HSE06@PBE run on tetragonal Zr2SrBaO6 [P4/mmm] finished: calculated minimum direct energy gap = 5.171 eV
HSE06+D3 run on C2H4O2SSe [Pc], -1% uniaxial strain along [010] finished: calculated minimum direct energy gap = 4.656 eV, hole effective mass (harmonic mean over directions) = 1.655 m_0
HSE12 run on ScTa3O9 [Pnma] finished: calculated minimum direct energy gap = 4.608 eV
rev-vdW-DF2 run on fergusonite lutetium niobate [C2/c], [010] axis strained uniaxially by -1% finished: calculated minimum direct energy gap = 3.763 eV
AM05 run on rhombohedral potassium hexafluorophosphate (KPF6) [R-3] finished: calculated minimum direct energy gap = 7.574 eV
HSE06 run on rhombohedral InKSe2 [R-3m] finished: calculated minimum direct energy gap = 2.176 eV, hole effective mass (harmonic mean over directions) = 0.540 m_0, Hill-averaged shear modulus GH = 20.82 GPa, VRH-averaged elastic modulus E = 53.24 GPa, elastic stiffness constant C11 = 72.09 GPa, elastic stiffness constant C12 = 32.80 GPa; vs experiment: InKSe2 (C2/c): optical gap 2.71 eV (at an unstated temperature, from a Tauc plot of absorption, on a film)
HISS+SOC run on monoclinic CH3F [P21/c] finished: calculated minimum direct energy gap = 10.03 eV
MS1 run on tetragonal PdRuHf2P2 [P-4m2] finished: calculated minimum direct energy gap = 0.864 eV
TPSS run on rhombohedral germanium carbide (GeC) [R-3m] finished: calculated minimum direct energy gap = 1.703 eV
B3PW91 run on trigonal Hg4Pb2SSe5 [P3m1] (remark: doubtful) finished: calculated minimum direct energy gap = 0.929 eV
SCAN0 run on triclinic C8H12N4 [P-1], +2.4% uniaxial deformation along [001], cell otherwise fixed finished: calculated minimum direct energy gap = 5.995 eV
HSE06+D3(BJ) run on monoclinic SnSiS2Se2 [C2/m] finished: calculated minimum direct energy gap = 1.554 eV
GW (G0W0 from r²SCAN) run on B-tantalum pentoxide finished: calculated minimum direct energy gap = 4.883 eV; vs experiment: Ta2O5 (Amm2): band gap 4.0 eV (powder, diffuse reflectance)
evGW@r²SCAN run on cubic Bi3Ba4LiO12 [Im-3m] finished: calculated minimum direct energy gap = 2.505 eV, median optical transition energy E_med = 9.200 eV
HSE12 run on triclinic Ga3AlCu4O8 [P1] finished: calculated minimum direct energy gap = 1.964 eV
GGA-PBEsol run on Li6PO5I [F-43m], +3% biaxial strain in the (001) plane, other dimensions held finished: calculated minimum direct energy gap = 4.975 eV